Calculated properties

- Y4Sb2PBi (space group P4/mmm): DFT-PBEsol volume per atom 27.4 Å³/atom
- TiSi3O8 (space group Immm): MACE-MPA-0 (machine-learned potential) volume per atom 8.7 Å³/atom
- GaAl2Ag4 (space group Pm): DFT-PBEsol volume per atom 16.4 Å³/atom
- CeSrN2 (space group R-3m): MACE-MPA-0+D3(BJ) (machine-learned potential) volume per atom 17.0 Å³/atom [expt.: volume 17.00 Å³/atom (diffraction)]
- Zn4AuPd3Sr4 (space group Pm): DFT (r2SCAN) volume per atom 22.6 Å³/atom
- Ni4TaZrSi4 (space group Cmmm): DFT (LDA) volume per atom 12.7 Å³/atom
- Ni2Co6PtIr (space group Pm): PET-OMat-S (machine-learned potential) volume per atom 12.0 Å³/atom
- In5AlCu4Ni4 (space group Amm2): PET-OMat-S (machine-learned potential) volume per atom 15.0 Å³/atom
- ordered La2S0.5Se2.5 (space group Immm): DFT (r2SCAN) volume per atom 31.5 Å³/atom
- copper carbodiimide (CuCN2) (space group Cmcm): rev-vdW-DF2 volume per atom 10.8 Å³/atom [expt.: volume 10.86 Å³/atom (diffraction)]
- PtNiPd4Co2 (space group Pm): EAM (force field) volume per atom 13.4 Å³/atom
- Zn2Rh2Y (space group P4/mbm): MACE-MPA-0 (machine-learned potential) volume per atom 16.3 Å³/atom